According to r2SCAN, monoclinic Tl₄ThTe₄ (C2/m, no. 12) has a net magnetization of 0.00 μB/atom.

At the r2SCAN level, tetragonal Pd₈Ge (I4/mmm, no. 139) shows a formation energy from the elements of -0.17 eV/atom.

According to HSE06, black ZnP₂ has a calculated band-gap energy of 1.45 eV. When ZnP2 (P21/c) is measured, the band gap is 1.6 eV (a direct gap, at an unstated temperature, from exciton absorption spectra).

According to HSE06, rhombohedral YInSe₂ (R-3m, no. 166) has a calculated lowest direct bandgap of 2.07 eV and a calculated SOC-corrected band gap of 1.17 eV.

At the r2SCAN level, tetragonal Li₃CuAg₄ (I4/mmm, no. 139) shows a volume of 15.1 A^3/atom.

According to r2SCAN, orthorhombic GdNiZn (Pnma, no. 62) (remark: the magnetic order is undecided) has a maximum on-site magnetic moment of 7.09 μB, a saturation magnetization of 0.00 T, a Fermi-level spin polarization magnitude of 0.00 % and an energy change from FM to the most stable non-FM ordering of -2 meV per magnetic atom.

At the r2SCAN+rVV10 level, the (001) surface of Zr3AlN (Cmcm) shows an E_surf of 2.19 J/m2.

At the r2SCAN+U level, monoclinic CuMg₂V₂O₈ (P2₁/c, no. 14) (remark: the magnetic order is undecided) shows a net magnetization of 0.08 μB/atom.

According to r2SCAN, monoclinic HfTaSe₄ (Pm, no. 6) has a formation energy from the elements of -1.11 eV/atom.

According to r2SCAN, triclinic La₈Sc₇GaO₂₄(1-10) surface (P-1, no. 2) has an E_surf of 1.26 J/m2.

According to r2SCAN, for its lowest face, tetragonal Y₂S (P4/nmm, no. 129) has a γ_s of 0.66 J/m2 and a WF of 2.96 eV.

At the r2SCAN level, tetragonal HfNbSb (I4/mmm, no. 139) shows a ρ of 10.42 g/cm^3, an energy relative to the most stable decomposition products of -12 meV per atom, an E_coh of 5.60 eV/atom and a N(E_F) of 0.51 per eV per atom.

At the r2SCAN+rVV10 level, orthorhombic Hg₂CdTeSe₂(100) surface (Cmc2₁, no. 36) shows an E_surf of 0.26 J/m2.

At the r2SCAN level, cubic Ce₃SiI₃(110) surface (I4₁32, no. 214) shows an E_ad (intact H₂, r2SCAN) of -0.20 eV.

According to DD-RSH-CAM with spin-orbit coupling, orthorhombic Ca₂CdAs₂ (Cmc2₁, no. 36) has a calculated E_g^dir − E_g (DD-RSH-CAM) of 0.00 eV.

According to HSE06 with spin-orbit coupling where it matters, at 300 K, monoclinic Ag₂HgSnTeS₃ (Cm, no. 8) has a hole density-of-states effective mass (HSE06) of 1.60 m0.

According to r2SCAN+rVV10, monoclinic Y₃N₂(10-1) surface (C2/m, no. 12) has an E_surf of 1.22 J/m2.

At the r2SCAN+rVV10 level, double perovskite Sr₂ScSbO₆ (P2₁/c, no. 14) shows a ρ of 5.63 g/cm^3, an energy relative to the most stable decomposition products of -101 meV per atom and an E_coh of 5.84 eV/atom. Experimentally, Sr2ScSbO6 (tetragonal) has a density of 5.49 g/cm³.

At the HSE06 level, orthorhombic Mg₄TeSe₂S (Pmn2₁, no. 31) shows a net magnetization of 0.00 μB/atom.

According to r2SCAN, monoclinic Nb₂Ni₇ (C2/m, no. 12) has a bulk modulus B of 236 GPa.

According to r2SCAN, orthorhombic YSc₂Mg₂ (Cmcm, no. 63) has a ρ of 2.97 g/cm^3, an energy relative to the most stable decomposition products of 34 meV per atom, an E_coh of 3.15 eV/atom and a N(E_F) of 0.98 per eV per atom.

According to r2SCAN, tetragonal Mn₃Co₄Al (I4/mmm, no. 139) has a ρ of 7.79 g/cm^3, an energy relative to the most stable decomposition products of 45 meV per atom, an E_coh of 4.25 eV/atom and a N(E_F) of 0.52 per eV per atom.

According to r2SCAN, hexagonal Ti₃FePd₁₂ (P-6m2, no. 187) has a formation energy from the elements of -0.54 eV/atom.

According to HSE06, half-Heusler ZrPdSn (temperature: 300) has a c-axis lattice thermal conductivity at 300 K from the Boltzmann transport equation with HSE06 of 16.22 W/(m·K).

At the r2SCAN+rVV10 level, trigonal PbMg₂F₆ (P-31m, no. 162) shows a formation energy from the elements of -3.41 eV/atom.

According to r2SCAN+U, orthorhombic MgNiSiO₄ (Imma, no. 74) has a ρ of 4.45 g/cm^3 and an energy relative to the most stable decomposition products of 30 meV per atom.

According to B3LYP, monoclinic Cu₂SiS₃ (Cc, no. 9) has a net magnetization of 0.00 μB/atom.

At the r2SCAN+rVV10 level, trigonal Pt₂Bi₃Te (P-3m1, no. 164) shows a ρ of 12.00 g/cm^3, an energy relative to the most stable decomposition products of 22 meV per atom, an E_coh of 4.03 eV/atom and a N(E_F) of 0.43 per eV per atom.

According to HSEsol, cubic Tl₆MgCl₈ (Fm-3m, no. 225) has a calculated lowest direct bandgap of 3.23 eV, a calculated SOC-corrected band gap of 3.02 eV, a ρ of 5.17 g/cm^3 and an energy relative to the most stable decomposition products of 15 meV per atom.

At the the study of a defect (r2SCAN+rVV10, against HSE06's band edges) level, Bi incorporated on the Se sublattice in monoclinic CdZn₂Se₃ (Cc, no. 9) shows a defect formation energy for a midgap Fermi level, minimized over the allowed atomic chemical potentials of 1.65 eV and a defect formation energy at mid-gap on the lowest-energy site under the most favorable growth conditions of 1.65 eV.

According to r2SCAN, hexagonal Hf₂Sn (P6₃/mmc, no. 194) has a formation energy from the elements of -0.32 eV/atom.

At the RPBE level, hexagonal La₅Ru₁₉Sb₁₂(10-10) surface (P-62m, no. 189) shows a DFT (RPBE) adsorption energy for H* of -0.728 eV.